First-principles data

CdAs2 (space group I4122) | r2SCAN meta-GGA | formation energy per atom: -0.15 eV/atom; vs experiment: formation enthalpy = -23.4 kJ/mol (emf of a molten-salt cell)
chalcopyrite MgSiP2 (space group I-42d), interstitial He | r2SCAN meta-GGA | binding energy of a single interstitial He atom: -0.89 eV | relaxation volume Ω_rel of an interstitial helium atom: 4.5 Å3 | net cell magnetic moment change ΔM for one added He atom: 0.00 μ_B
Mg2S2Cl3 (space group P-1) | r2SCAN meta-GGA | ε_STH − ε_VBM: 1.87 eV | hole self-trapping energy: 1.09 eV
Zr4Co7Si6 (space group Im-3m) | r2SCAN meta-GGA | bulk modulus B_0: 189 GPa